Crystal  Symmetry  System  Method  Remark  Result  experimental value
W3VS7Se  P3m1  -  PBE+rVV10L  -  magnetic moment 0.1 μB per atom  -
VMoTe$_{4}$  P-6m2  -  r²SCAN+rVV10  doubtful: it includes the strain energy of another functional's geometry  formation energy -0.3 eV per atom  -
CuAu-ordered InGaSb2  P-4m2  -1% uniaxial strain along [110]  PET-OMat-S (machine-learned potential)  -  volume 33 Å³ per atom  -
W$_{2}$MoReSe$_{8}$  P3m1  under 8 GPa  PBE+D3(BJ)  -  magnetic moment 0.0 μB per atom  -
wurtzite InN  P63mc  +0.75% biaxial strain in the (0001) plane  PET-OMAD-S (machine-learned potential)  -  volume 16 Å³ per atom  unstrained InN (P63mc): volume 15.39 Å³/atom (diffraction)
Mg$_{5}$Hg$_{2}$SeTe$_{6}$  Imm2  -  HSE06  -  calculated smallest direct gap 1.985 eV  -
IrPt$_{2}$NiSi$_{4}$  Pm  under 8 GPa  PBE  -  lattice constant a 5.379 Å; lattice constant b 3.476 Å; lattice constant c 5.923 Å; density 11.30 g/cm³; mean distance to the nearest neighbour 2.373 Å; shortest distance from Pt to its first shell of neighbours 2.347 Å  -
platinum disulfide  P-3m1  -  PET-OMat-S+D3(BJ) (machine-learned potential)  without LO-TO splitting  highest zone-center phonon 340 cm⁻¹  PtS2 (P-3m1): highest zone-centre phonon 343 cm⁻¹ (film, Raman)